Q: What does HSE06 give for Ir2MoMg (P4/mmm)?
A: The density of states within about 0.2 eV of the Fermi energy is 0.384 states/eV per atom and the average Fermi velocity is 8.513 10⁵ m/s.

Task: estimate the SCAN result for VNb2Ta2N5 (P-6m2).
Answer: density of states within about 0.2 eV of the Fermi energy 0.072 states/eV per atom

Task: estimate the PBEsol result for full-Heusler Co2MnGe (under 5 GPa).
Answer: density of states within about 0.2 eV of the Fermi energy 0.309 states/eV per atom, average Fermi velocity 5.181 10⁵ m/s, spin polarisation in the vicinity of the Fermi level 97.43 % and largest single-site spin moment (m_max) 2.960 μB
When Co2MnGe (Fm-3m) at ambient pressure is measured, the ordered moment is 3.25 μB (for Mn, XMCD).

Q: What does AM05 give for TaW3Mo4 (Pmmm)?
A: The density of states within about 0.2 eV of the Fermi energy is 0.526 states/eV per atom.

Task: estimate the r2SCAN result for PdPt2Al3 (P4/mmm).
Answer: density of states within about 0.2 eV of the Fermi energy 0.292 states/eV per atom, free-carrier plasma energy averaged over all directions 7.454 eV, unscreened plasma energy in the basal plane 7.826 eV, ωp ∥ c 6.650 eV, bulk resistivity × MFP, directional mean 9.201 10⁻¹⁶ Ω m² and basal-plane ρλ 8.511 10⁻¹⁶ Ω m²

Task: estimate the LDA result for CuBaSi (P6_3/mmc).
Answer: density of states within about 0.2 eV of the Fermi energy 0.704 states/eV per atom

Q: What does r2SCAN give for InCoSi (P2_1/m)?
A: The density of states within about 0.2 eV of the Fermi energy is 0.517 states/eV per atom.

Task: estimate the SCAN result for InCu2Rh (I-4m2).
Answer: density of states within about 0.2 eV of the Fermi energy 0.323 states/eV per atom and average Fermi velocity 7.838 10⁵ m/s

Q: What does rev-vdW-DF2 give for WSi (P2_13)?
A: The density of states within about 0.2 eV of the Fermi energy is 0.582 states/eV per atom.

Task: estimate the HSE12s result for MoAuAl (I4mm) (on the lattice of NbAuAl).
Answer: density of states within about 0.2 eV of the Fermi energy 0.464 states/eV per atom and average Fermi velocity 3.966 10⁵ m/s

Q: What does HISS give for Ga3Pd2 (P-3m1)?
A: The density of states within about 0.2 eV of the Fermi energy is 0.221 states/eV per atom.

Q: What does PBEsol give for Nb2TiSi2C5 (R3m) (fixed HfNb2Si2C5 cell)?
A: The density of states within about 0.2 eV of the Fermi energy is 0.412 states/eV per atom.

Q: What does WC give for AlBa2 (I4/mmm)?
A: The density of states within about 0.2 eV of the Fermi energy is 0.753 states/eV per atom and the average Fermi velocity is 4.538 10⁵ m/s.

Task: estimate the r2SCAN result for Nb4VN5 (P-6m2).
Answer: density of states within about 0.2 eV of the Fermi energy 0.103 states/eV per atom

Task: estimate the r2SCAN result for L12-ordered NiPt3 (shear strain of +4.5% between the [110] and [001] directions).
Answer: density of states within about 0.2 eV of the Fermi energy 1.033 states/eV per atom, average Fermi velocity 3.411 10⁵ m/s, spin polarisation in the vicinity of the Fermi level -31.32 %, largest single-site spin moment (m_max) 1.073 μB and tangential stress 4.524 GPa

Q: What does TM give for PbZnAg2Te4 (I-42m)?
A: The density of states within about 0.2 eV of the Fermi energy is 0.347 states/eV per atom.

Q: What does rev-vdW-DF2 give for TiAl2 (Cmmm) (-3% biaxial strain in the (100) plane)?
A: The density of states within about 0.2 eV of the Fermi energy is 0.460 states/eV per atom, the ΔE vs. the undeformed cell is 21.39 meV per atom and the half-trace of the in-plane stress tensor (compression negative) is -7.547 GPa.

Q: What does HSE06 give for ZnZr2Cd2 (I4/mmm)?
A: The density of states within about 0.2 eV of the Fermi energy is 0.550 states/eV per atom.

Q: What does PBEsol give for Mo2HfN (Cmmm) (fixed HfTi2N cell)?
A: The density of states within about 0.2 eV of the Fermi energy is 0.801 states/eV per atom, the average Fermi velocity is 3.412 10⁵ m/s, the free-carrier plasma energy averaged over all directions is 5.037 eV and the bulk resistivity × MFP, directional mean is 8.854 10⁻¹⁶ Ω m².

Q: What does PBEsol give for ordered Hf0.5Ti0.5Au (P4mm) (under 5 GPa)?
A: The density of states within about 0.2 eV of the Fermi energy is 0.499 states/eV per atom and the average Fermi velocity is 4.470 10⁵ m/s.

Q: What does HSE06 give for GaCo4Y (F-43m) (uniaxial strain ε = -3% along [001])?
A: The density of states within about 0.2 eV of the Fermi energy is 0.343 states/eV per atom, the spin polarisation in the vicinity of the Fermi level is 16.79 %, the largest single-site spin moment (m_max) is 2.044 μB, the ΔE vs. the undeformed cell is 1.786 meV per atom and the uniaxial normal stress (compression negative) is -0.965 GPa.
Experimentally, unstrained GaCo4Y (alloy, P6/mmm) has an ordered moment of 1 μB (for Co, 293 K, neutron powder diffraction).

Q: What does SG4 give for LaCu2Sn3 (P6/mmm) (on the lattice of LaCu2Ga3)?
A: The density of states within about 0.2 eV of the Fermi energy is 0.276 states/eV per atom.

Q: What does PBEsol give for Ru2HfSb (P4/mmm)?
A: The density of states within about 0.2 eV of the Fermi energy is 0.382 states/eV per atom, the average Fermi velocity is 4.307 10⁵ m/s, the polycrystalline shear modulus in the Voigt-Reuss-Hill approximation is 86.53 GPa, the polycrystalline Young's modulus (Hill) is 228.6 GPa, the C11 is 303.8 GPa and the C12 is 161.4 GPa.

Task: estimate the r2SCAN result for InGeTe2 (R-3m) (+1% uniaxial strain along [1-100], other dimensions held).
Answer: density of states within about 0.2 eV of the Fermi energy 0.396 states/eV per atom, average Fermi velocity 7.575 10⁵ m/s, ΔE vs. the undeformed cell 0.720 meV per atom and uniaxial normal stress (compression negative) 0.759 GPa

Q: What does PBEsol give for AlGa2Rh3 (P4/mmm)?
A: The density of states within about 0.2 eV of the Fermi energy is 0.389 states/eV per atom, the polycrystalline shear modulus in the Voigt-Reuss-Hill approximation is 81.86 GPa, the polycrystalline Young's modulus (Hill) is 217.6 GPa, the C11 is 299.5 GPa, the C12 is 168.6 GPa and the C13 is 169.7 GPa.

Task: estimate the OFR2 result for InHfSc2C (P4/mmm).
Answer: density of states within about 0.2 eV of the Fermi energy 0.404 states/eV per atom

Task: estimate the PBEsol result for Al2PtNi (P4/mmm).
Answer: density of states within about 0.2 eV of the Fermi energy 0.415 states/eV per atom and average Fermi velocity 6.594 10⁵ m/s

Task: estimate the BLYP result for VB3 (R-3m) (on the lattice of WB3).
Answer: density of states within about 0.2 eV of the Fermi energy 0.527 states/eV per atom

Task: estimate the HSE12+SOC result for ordered PdGe0.5Si0.5 (Pmc2_1).
Answer: density of states within about 0.2 eV of the Fermi energy 0.216 states/eV per atom

Task: estimate the PBEsol result for TaNb2HfC4 (Pmm2).
Answer: density of states within about 0.2 eV of the Fermi energy 0.329 states/eV per atom, polycrystalline shear modulus in the Voigt-Reuss-Hill approximation 219.9 GPa, polycrystalline Young's modulus (Hill) 532.9 GPa, Poisson's ratio (Hill) 0.211, aggregate compressional wave velocity VP 7.413 km s⁻¹ and polycrystalline transverse sound velocity 4.484 km s⁻¹

Q: What does HSE06 give for SnAu4Pd (C2/m) (+1.5% (010) biaxial strain)?
A: The density of states within about 0.2 eV of the Fermi energy is 0.264 states/eV per atom.

Task: estimate the BEEF-vdW result for HfTaNbC3 (Imm2).
Answer: density of states within about 0.2 eV of the Fermi energy 0.298 states/eV per atom